Calculated properties

[r2SCAN0] Sb2O2Se [#139]: computed energy band gap = 1.35 eV
[HSE06] dolomite-type SrMgC2O6: computed energy band gap = 7.06 eV
[WC] half-Heusler ZrPtSn, +3% uniaxial strain along [001]: computed energy band gap = 0.88 eV
[TASK] ScAlN2 [#59], -1.5% uniaxial strain along [100]: computed energy band gap = 1.62 eV
[r2SCANh] Sr4CdS5 [#139]: computed energy band gap = 2.60 eV
[r2SCAN] HfTa2NbC4 [#25]: computed energy band gap = 0.00 eV
[HSE06] LaBiO3 [#148]: computed energy band gap = 4.09 eV
[GW (G0W0 from r2SCAN)] SrTe [P63/mmc]: computed energy band gap = 3.23 eV; vs expt.: SrTe (Fm-3m): smallest direct gap = 3.6 eV (optical spectroscopy)
[HSE06] CmNi2 [#227]: computed energy band gap = 0.00 eV
[r2SCAN+D3(BJ)] Si3GeTe4I4 [#1]: computed energy band gap = 1.07 eV
[GAM] Sn5SeTe4 [#12]: computed energy band gap = 0.28 eV
[HSE06] NbZn6Sn [P4/mmm]: computed energy band gap = 0.00 eV
[GW (G0W0 from r2SCAN)] In4Ga3N7 [R3m]: computed energy band gap = 0.70 eV
[LDA] YScGa2O4Se2 [#107]: computed energy band gap = 0.67 eV
[HSE06] Pb5S2Se3 [I4/mmm], +1.5% biaxial strain in the (001) plane: computed energy band gap = 0.87 eV
[optB88-vdW] Ga2Al2AsSb3 [Cm]: computed energy band gap = 0.32 eV